{"formula": "Cu₂CdTiS₄", "sg": "I4̄2m", "case": "neutral Cd(Cu), 32 atoms per supercell", "xc": "PBEsol", "remark": "doubtful", "net spin magnetisation per cell [Bohr magnetons]": 0.481, "maximum local spin moment [Bohr magnetons]": 0.092}
{"formula": "TiNbO₄", "sg": "Cmmm", "case": "(100) face, 6.6-Å-thick slab", "xc": "r²SCAN", "surface energy σ [J/m2]": 0.69}
{"formula": "LiNbO3-type ZnGeO₃", "case": "(112̄0) face, 7.6-Å-thick slab", "xc": "PET-OMat-S+D3(BJ) (machine-learned potential)", "surface energy σ [J/m2]": 1.30}
{"formula": "HfZr₃S₈", "sg": "Pm", "case": "Ta(Zr) (site 1 of 3), substitution level 1/6", "xc": "PET-OMAD-S (machine-learned potential)", "ΔE_sub [eV]": 1.89}
{"formula": "Tl₃AsSe₃", "sg": "R3m", "case": "(112̄0) face, 14.7-Å-thick slab", "xc": "WC", "remark": "doubtful: it includes the strain energy of another functional's geometry", "surface energy σ [J/m2]": 0.28}
{"formula": "GaTe", "sg": "I4/mcm", "xc": "PBE", "cell volume per atom [Å³ per atom]": 28.7, "observed": "GaTe (C2/m): volume = 29.94 Å³/atom (diffraction)"}
{"formula": "Ge₃Si₇", "sg": "Imm2", "xc": "optB88-vdW", "formation energy per atom [eV per atom]": 0.03}
{"formula": "Ca₃Hf₃Al₂C₂", "sg": "P4̄m2", "xc": "PBEsol", "D(E) averaged from about 0.4 eV below to about 0.4 eV above EF [states/eV per atom]": 0.420}